Ge4S3Se5 in C2, monoclinic, (100) face, film thickness 15.3 Å by DFT-PBE → electron affinity 4.4 eV
InGaAlAs3 in Imm2, orthorhombic, (010) face, film thickness 4.1 Å by DFT-PBEsol → electron affinity 3.9 eV
In3AlGa2S3Se3 in Cm, monoclinic, isolated sheet, 2-layer slab by PBEsol+D3 (remark: doubtful) → electron affinity 3.8 eV
TlI, (110) film, about 15 Å thick by DFT-PBEsol → electron affinity 3.9 eV
ZrO2 in Pca21, (100) surface, 13.3 Å film by DFT-r2SCAN → electron affinity 3.5 eV [measured: ZrO2 (phase not stated): electron affinity = 2.4 eV]
alpha-Sn, (110) face, d_slab = 4.7 Å, hydrogen termination by WC → electron affinity 3.5 eV
Mg5Zn2O7 in C2/m, monoclinic, (100) face, film thickness 9.4 Å by HSE06@PBE → electron affinity 2.3 eV
beta-Mg2Si, (110) face, film thickness 11.2 Å by BLYP → electron affinity 3.4 eV
Mg2SnS3 in Immm, orthorhombic, (010) face, film thickness 13.7 Å by DFT-PBE → electron affinity 3.4 eV
AgAsO2 in C2, monoclinic, (001) face, film thickness 18.9 Å by HSE06@PBE → electron affinity 2.6 eV
In5AlN6 in P31m, trigonal, (10-10) face, film thickness 15.6 Å by DFT-PBEsol → electron affinity 4.9 eV
GaP, (110) face, film thickness 11.5 Å by DFT-r2SCAN → electron affinity 4.2 eV [measured: electron affinity = 3.45 eV (single crystal, (110) face, cleaved surface, approximate preliminary value, photoemission)]
ZrTiO4 in Pmma, (100) surface, 5.8 Å film by DFT-PBEsol → electron affinity 4.3 eV
WMoS2Se2 in Cm, monoclinic, isolated sheet, 1-layer slab by PBE0@PBE → electron affinity 3.3 eV
ZnH2O2, isolated sheet by DFT (LDA) → electron affinity 1.9 eV
4H-SiC in P6_3mc, hexagonal, (10-10) face, d_slab = 10.7 Å, hydrogen termination by LAK → electron affinity 1.9 eV
InAlP2 in P3m1, trigonal, (11-20) face, film thickness 6.0 Å by DFT-PBEsol → electron affinity 4.5 eV
HfZrSe6, isolated sheet by DFT-PBEsol (remark: doubtful) → electron affinity 5.0 eV
Ga2AlNP2 in Imm2, orthorhombic, (100) face, film thickness 7.3 Å by DFT-r2SCAN → electron affinity 4.6 eV
In3PSb2 in Imm2, (010) surface, 6.7 Å film by DFT (LDA) → electron affinity 4.7 eV
B1 PbSe, (001) face, film thickness 9.1 Å by DFT-PBEsol → electron affinity 3.8 eV [measured: PbSe (Fm-3m): electron affinity = 4.2 eV]
PtS2 in P-3m1, trigonal, isolated sheet, 3-layer slab by optB88-vdW → electron affinity 5.0 eV
NaBiF4 in R-3m, (11-20) surface, 8.2 Å film by PBE0@PBE → electron affinity 1.7 eV
ScSbSe2Te in R3m, rhombohedral, isolated sheet, 1-layer slab by PBE+D3(BJ) (remark: doubtful) → electron affinity 5.0 eV
Cd3SSeTe in Imm2, orthorhombic, (100) face, film thickness 8.9 Å by DFT-PBE → electron affinity 4.3 eV
CdZn3O4 in P3m1, (11-20) surface, 8.4 Å film by RPBE+D3 → electron affinity 4.7 eV
Ga3As2Sb in P3m1, trigonal, (11-20) face, film thickness 6.2 Å by DFT-PBEsol → electron affinity 4.8 eV
Zn4S3Se in P3m1, (11-20) surface, 5.7 Å film by DFT (LDA) → electron affinity 3.7 eV
InGaPAs in R3m, (11-20) surface, 4.1 Å film by DFT (LDA) → electron affinity 3.8 eV
TaNbO5 in P2_1/m, monoclinic, (010) face, film thickness 3.8 Å by DFT-PBE → electron affinity 3.9 eV
Bi2O2Se in I4/mmm, (101) surface, 3.7 Å film by HSE06@PBE → electron affinity 3.2 eV
beta-InSe in P63/mmc, sheet, 1 layer by HSE06@PBE → electron affinity 4.1 eV [measured: InSe (layered, R3m): electron affinity = 4.45 eV (few layers)]